Calculated properties

Compound; Symmetry; Case; Method; Result; lab value
ZrNbSi4; F222; -; PET-OMat-S (machine-learned potential); "G_H 110.4 GPa; Hill-averaged Young's modulus 263.4 GPa"; -
Ti3Co3Ge2Si; P-6, no. 174; -; MACE-MPA-0 (machine-learned potential); "G_H 71.92 GPa; Hill-averaged Young's modulus 190.5 GPa; elastic tensor component C11 252.2 GPa; elastic tensor component C12 123.6 GPa; elastic tensor component C13 157.2 GPa; elastic tensor component C33 249.7 GPa"; -
zinc-blende AlP; -; -; PBEsol+D3; "G_H 45.11 GPa; Hill-averaged Young's modulus 115.5 GPa; elastic tensor component C11 127.4 GPa; elastic tensor component C12 67.45 GPa; elastic tensor component C44 59.37 GPa"; -
HfAgGe; I4/mmm, no. 139; -; PET-OMat-S (machine-learned potential); "G_H 54.52 GPa; Hill-averaged Young's modulus 141.1 GPa; elastic tensor component C11 180.3 GPa; elastic tensor component C12 118.2 GPa; elastic tensor component C13 62.64 GPa; elastic tensor component C33 186.6 GPa"; -
CsSb2; Fd-3m; -; PET-OMAD-S (machine-learned potential); "G_H 20.12 GPa; Hill-averaged Young's modulus 51.00 GPa; elastic tensor component C11 64.83 GPa; elastic tensor component C12 22.38 GPa; elastic tensor component C44 19.42 GPa; polycrystalline Poisson's ratio ν (Hill average) 0.267"; -
CdO; P63mc, no. 186; -; DFT-PBE; "G_H 18.52 GPa; Hill-averaged Young's modulus 52.08 GPa; elastic tensor component C11 120.1 GPa; elastic tensor component C12 86.65 GPa; elastic tensor component C13 72.87 GPa; elastic tensor component C33 126.5 GPa"; -
BaSnO3; Cmmm; on the lattice of PbSnO3; DFT-PBE; "G_H 94.67 GPa; Hill-averaged Young's modulus 234.2 GPa; polycrystalline Poisson's ratio ν (Hill average) 0.237; isotropic aggregate V_P 6.252 km s⁻¹; transverse elastic wave velocity in the polycrystal 3.670 km s⁻¹"; "unstrained BaSnO3 (Pm-3m): shear modulus = 99.9 GPa (polycrystal, 95% dense, ultrasonic pulse-echo), Young's modulus = 244 GPa (ceramic, 298 K, 95% dense), Poisson's ratio = 0.221 (polycrystal, 95% dense, ultrasonic pulse-echo); unstrained BaSnO3 (cubic perovskite, Pm-3m): longitudinal speed of sound = 6150 m/s; unstrained BaSnO3 (cubic, Pm-3m): transverse speed of sound = 3814 m/s, or 3.814 km/s (ceramic, about 95% dense, ultrasonic pulse-echo)"
RbKLa2S4; C2/m, no. 12; -; PET-OMat-S (machine-learned potential); "G_H 21.35 GPa; Hill-averaged Young's modulus 53.63 GPa"; -
HfNb2O6; P-3m1; -; MACE-MPA-0 (machine-learned potential); "G_H 78.71 GPa; Hill-averaged Young's modulus 215.9 GPa; elastic tensor component C11 391.0 GPa; elastic tensor component C12 202.2 GPa; elastic tensor component C13 251.7 GPa; elastic tensor component C33 325.4 GPa"; -
fcc Sn; -; -; PET-OMat-S (machine-learned potential); "G_H 7.53 GPa; Hill-averaged Young's modulus 21.45 GPa; elastic tensor component C11 51.77 GPa; elastic tensor component C12 44.04 GPa; elastic tensor component C44 11.75 GPa"; Sn (β, I41/amd): shear modulus = 18.4 GPa (293 K), Young's modulus = 49.9 GPa (293 K)
PtAgCu4; Pm, no. 6; -; EAM (force field); "G_H 29.76 GPa; Hill-averaged Young's modulus 81.58 GPa"; -
Sn5C3Ge2; P3m1; -; PET-MAD-S 1.6 (machine-learned potential); "G_H 16.73 GPa; Hill-averaged Young's modulus 44.22 GPa; elastic tensor component C11 111.7 GPa; elastic tensor component C12 55.17 GPa; elastic tensor component C13 14.92 GPa; elastic tensor component C33 41.62 GPa"; -
FeHfO3; R-3; -; DFT-PBE; "G_H 26.49 GPa; Hill-averaged Young's modulus 75.28 GPa; elastic tensor component C11 264.0 GPa; elastic tensor component C12 144.7 GPa; elastic tensor component C13 112.2 GPa; elastic tensor component C33 192.3 GPa"; -
rock-salt GeSe; Fm-3m, no. 225; -; DFT-r2SCAN; "G_H 50.03 GPa; Hill-averaged Young's modulus 119.0 GPa; elastic tensor component C11 177.5 GPa; elastic tensor component C12 6.93 GPa; elastic tensor component C44 34.48 GPa; polycrystalline Poisson's ratio ν (Hill average) 0.189"; -
SrPbHf2O6; P4/mmm, no. 123; -; SevenNet-l3i5 (machine-learned potential); "G_H 87.56 GPa; Hill-averaged Young's modulus 223.1 GPa; elastic tensor component C11 326.8 GPa; elastic tensor component C12 82.63 GPa; elastic tensor component C13 83.68 GPa; elastic tensor component C33 326.8 GPa"; -
Sc2GaN3; P-3m1, no. 164; -; DFT-PBE; "G_H 103.6 GPa; Hill-averaged Young's modulus 264.9 GPa; elastic tensor component C11 392.3 GPa; elastic tensor component C12 123.0 GPa; elastic tensor component C13 89.43 GPa"; -
hcp Pd; -; -; MEAM (force field); "G_H 52.82 GPa; Hill-averaged Young's modulus 145.3 GPa; elastic tensor component C11 283.4 GPa; elastic tensor component C12 169.7 GPa; elastic tensor component C13 139.8 GPa; elastic tensor component C33 287.4 GPa"; Pd (Fm-3m): shear modulus = 43 GPa (polycrystal, coarse-grained, fully dense), Young's modulus = 117 GPa (99.5% purity)
B2 PtTi; -; -; EAM (force field); "G_H 27.62 GPa; Hill-averaged Young's modulus 78.60 GPa; elastic tensor component C11 173.5 GPa; elastic tensor component C12 167.7 GPa; elastic tensor component C44 78.65 GPa; polycrystalline Poisson's ratio ν (Hill average) 0.423"; -
MnCoPd3Ni3; P-4m2, no. 115; -; PET-OMat-S (machine-learned potential); "G_H 69.40 GPa; Hill-averaged Young's modulus 181.1 GPa; elastic tensor component C11 206.3 GPa; elastic tensor component C12 139.6 GPa; elastic tensor component C13 121.0 GPa; elastic tensor component C33 218.2 GPa"; -
SiGe3N4O2; P1; -; MACE-MPA-0+D3(BJ) (machine-learned potential); "G_H 61.10 GPa; Hill-averaged Young's modulus 149.4 GPa; polycrystalline Poisson's ratio ν (Hill average) 0.223; isotropic aggregate V_P 6.425 km s⁻¹; transverse elastic wave velocity in the polycrystal 3.837 km s⁻¹; Debye temperature Θ_D from the average sound velocity 532.8 K"; -
ScTaO4; Cmmm; -; MACE-MPA-0 (machine-learned potential); "G_H 89.83 GPa; Hill-averaged Young's modulus 232.3 GPa; polycrystalline Poisson's ratio ν (Hill average) 0.293; isotropic aggregate V_P 6.824 km s⁻¹; transverse elastic wave velocity in the polycrystal 3.691 km s⁻¹; Debye temperature Θ_D from the average sound velocity 533.2 K"; -
Ba2AlTaO6; Fm-3m; started as C2/m; MACE-MPA-0 (machine-learned potential); "G_H 93.41 GPa; Hill-averaged Young's modulus 234.6 GPa; elastic tensor component C11 240.8 GPa; elastic tensor component C12 119.7 GPa; elastic tensor component C44 125.0 GPa; relative energy E_rel (reference: Fm-3m structure) 0.00 meV atom⁻¹"; -
ordered Sc0.75Al0.25N; P4/mmm, no. 123; -; DFT-PBEsol; "G_H 166.7 GPa; Hill-averaged Young's modulus 397.9 GPa; elastic tensor component C11 442.0 GPa; elastic tensor component C12 78.68 GPa; elastic tensor component C13 121.8 GPa; elastic tensor component C33 418.6 GPa"; -
TiWAl2Co2; Pm, no. 6; -; EAM (force field); "G_H 50.66 GPa; Hill-averaged Young's modulus 136.1 GPa; highest zone-center phonon frequency of the computed cell 456.3 cm^-1; relative energy vs. Imm2 ordering -16.78 meV atom⁻¹"; -
NiCu2; Fm-3m, no. 225; -; PET-OMat-S (machine-learned potential); "G_H 20.55 GPa; Hill-averaged Young's modulus 58.27 GPa; elastic tensor component C11 138.0 GPa; elastic tensor component C12 108.6 GPa; elastic tensor component C44 25.73 GPa; polycrystalline Poisson's ratio ν (Hill average) 0.418"; -
InScO3; Pm-3m; -; SevenNet-l3i5 (machine-learned potential); "G_H 30.59 GPa; Hill-averaged Young's modulus 84.62 GPa; elastic tensor component C11 203.7 GPa; elastic tensor component C12 79.01 GPa; elastic tensor component C44 18.17 GPa; polycrystalline Poisson's ratio ν (Hill average) 0.383"; -
Mg2HgZnO4; P4mm, no. 99; -; SevenNet-l3i5 (machine-learned potential); "G_H 33.25 GPa; Hill-averaged Young's modulus 90.72 GPa; elastic tensor component C11 234.7 GPa; elastic tensor component C12 57.44 GPa; elastic tensor component C13 81.97 GPa; elastic tensor component C33 124.3 GPa"; -
NbAsO5; Cc, no. 9; -; SevenNet-l3i5 (machine-learned potential); "G_H 45.58 GPa; Hill-averaged Young's modulus 102.5 GPa; polycrystalline Poisson's ratio ν (Hill average) 0.124; isotropic aggregate V_P 4.777 km s⁻¹; transverse elastic wave velocity in the polycrystal 3.129 km s⁻¹; Debye temperature Θ_D from the average sound velocity 438.3 K"; -
RuCoNiAl6; P3m1; -; MACE-MPA-0 (machine-learned potential); "G_H 39.26 GPa; Hill-averaged Young's modulus 105.2 GPa; elastic tensor component C11 166.4 GPa; elastic tensor component C12 83.30 GPa; elastic tensor component C13 78.07 GPa; elastic tensor component C33 170.7 GPa"; -
CdZn3O4; P3m1; -; DFT-PBEsol; "G_H 30.85 GPa; Hill-averaged Young's modulus 85.79 GPa; elastic tensor component C11 169.8 GPa; elastic tensor component C12 105.6 GPa; elastic tensor component C13 104.0 GPa; elastic tensor component C33 215.2 GPa"; -
C40 TiSi2; P6222; -; MACE-MPA-0 (machine-learned potential); "G_H 115.9 GPa; Hill-averaged Young's modulus 283.1 GPa; elastic tensor component C11 290.3 GPa; elastic tensor component C12 60.57 GPa; elastic tensor component C13 106.1 GPa; elastic tensor component C33 446.4 GPa"; TiSi2 (Fddd): shear modulus = 115 GPa, Young's modulus = 265 GPa
CoZn3; P42/mnm; -; SevenNet-l3i5 (machine-learned potential); "G_H 33.97 GPa; Hill-averaged Young's modulus 91.91 GPa; elastic tensor component C11 148.2 GPa; elastic tensor component C12 87.12 GPa; elastic tensor component C13 90.58 GPa; elastic tensor component C33 113.5 GPa"; -